First-principles data

Task: estimate the r²SCAN result for yttrium orthovanadate (YVO<sub>4</sub>) in I4<sub>1</sub>/amd, No. 141 ([001]–[100] shear strain: +4.5%).
Answer: minimum optical phonon frequency ω<sub>min</sub> at the Γ point (imaginary modes negative) 91.59 1/cm

Task: estimate the r²SCAN+SOC result for Cs<sub>3</sub>F<sub>4</sub>Fr<sub>3</sub>H<sub>2</sub> in C2/m, No. 12 (remark: doubtful: it includes the strain energy of another functional's geometry).
Answer: E<sub>f</sub> -2.0 eV per atom

Q: What does r²SCAN+rVV10 give for SnMoTe4 in Cm?
A: The minimum optical phonon frequency ω<sub>min</sub> at the Γ point (imaginary modes negative) is 49.87 1/cm.

Q: What does GGA-PBEsol give for aluminum niobate (AlNbO<sub>4</sub>) in I-4m2, No. 119 (input structure in space group I-4m2)?
A: The Debye temperature from elastic constants is 572.6 K.

Task: estimate the SevenNet-0 (machine-learned potential) result for B<sub>2</sub>BaS<sub>5</sub>Sr in P1, No. 1.
Answer: V/N 28 Å^3/atom

Task: estimate the QSGW result for zirconium tin oxide (ZrSnO<sub>4</sub>) in Cmmm, No. 65 (at 4 GPa).
Answer: calculated band gap E<sub>g</sub> 5.3 eV

Task: estimate the AM05 result for ZnMoN2 in P63/mmc (-1.5% biaxial strain in the (10-10) plane).
Answer: strain energy 7.789 meV/atom and mean in-plane normal stress in the tension-positive convention -8.559 GPa

Task: estimate the r²SCAN result for CaIInO<sub>6</sub> in P312, No. 149.
Answer: V/N 14 Å^3/atom

Q: What does r²SCAN+D3(BJ)-ATM+SOC give for wurtzite indium arsenide (ε_[11-20] = -1%, uniaxial) (remark: doubtful: the gap is so narrow that the bands may be crossed or inverted)?
A: The calculated minimum direct band gap is 0.101 eV.
In the lab, InAs (wurtzite, P63mc) shows a band gap of 0.44 eV (nanostructure, 300 K, polarized photocurrent spectroscopy).

Task: estimate the r²SCAN result for CdHg3Te4 in I-42m.
Answer: V/N 35 Å^3/atom

Task: estimate the optB86b-vdW result for intermetallic VFe<sub>2</sub>Ni in R-3m, No. 166.
Answer: magnetic moment per atom 1.1 μB/atom

Q: What does optB88-vdW give for Ga<sub>3</sub>NPSb in P1, No. 1?
A: The average DOS within approximately ±0.4 eV of the Fermi level is 0.127 states/eV per atom.

Task: estimate the HSEsol result for AsGa<sub>4</sub>PSb<sub>2</sub> in Pmm2, No. 25.
Answer: calculated minimum direct band gap 0.922 eV

Task: estimate the r²SCAN result for cesium silver rhodium chloride (Cs<sub>2</sub>AgRhCl<sub>6</sub>) in Fm-3m, No. 225 (remark: doubtful).
Answer: static dielectric constant ε<sub>0</sub> 8

Task: estimate the r²SCAN result for Al<sub>3</sub>As<sub>2</sub>GaP<sub>2</sub> in Amm2, No. 38 (ε_[100] = +0.8%, uniaxial).
Answer: V/N 22 Å^3/atom

Task: estimate the PET-MAD-S 1.6 (machine-learned potential) result for barium strontium platinum iodide (Ba<sub>3</sub>SrPt<sub>2</sub>I<sub>2</sub>) in Pm, No. 6.
Answer: polycrystalline transverse sound velocity 1.361 km s⁻¹ and Debye temperature from elastic constants 137.7 K

Task: estimate the DFT-LDA result for GaPSi in R3m, No. 160 (remark: doubtful: it includes the strain energy of another functional's geometry).
Answer: E<sub>f</sub> -0.2 eV per atom

Q: What does HSE give for Al<sub>4</sub>GaN<sub>3</sub>Sb<sub>2</sub> in C2, No. 5?
A: The calculated band gap E<sub>g</sub> is 0.0 eV.

Task: estimate the r²SCAN result for intermetallic Be<sub>5</sub>Sc in P6/mmm, No. 191.
Answer: intrinsic resistivity at 300 K 10 micro-ohm cm

Q: What does HISS give for gamma-magnesium orthogermanate?
A: The V/N is 10 Å^3/atom.
Measurements on Mg2GeO4 (Fd-3m) find a volume of 10.01 Å³/atom (diffraction).

Task: estimate the DFT-LDA result for Al3P2As in Imm2.
Answer: V/N 21 Å^3/atom

Task: estimate the HSE result for Pb2Zn2STe2Se in Pm.
Answer: m<sub>e</sub>* 0.27 mₑ

Q: What does DFT-LDA give for Na3MnH6 in R-3?
A: The maximum atom-resolved spin moment is 1.960 μ_B.

Task: estimate the optB88-vdW result for strontium calcium fluoride (SrCa<sub>3</sub>F<sub>8</sub>) in Pm-3m, No. 221 (remark: doubtful: it includes the strain energy of another functional's geometry).
Answer: excess enthalpy over a mechanical mixture of Fm-3m CaF<sub>2</sub> and Fm-3m SrF<sub>2</sub> 14.09 meV/atom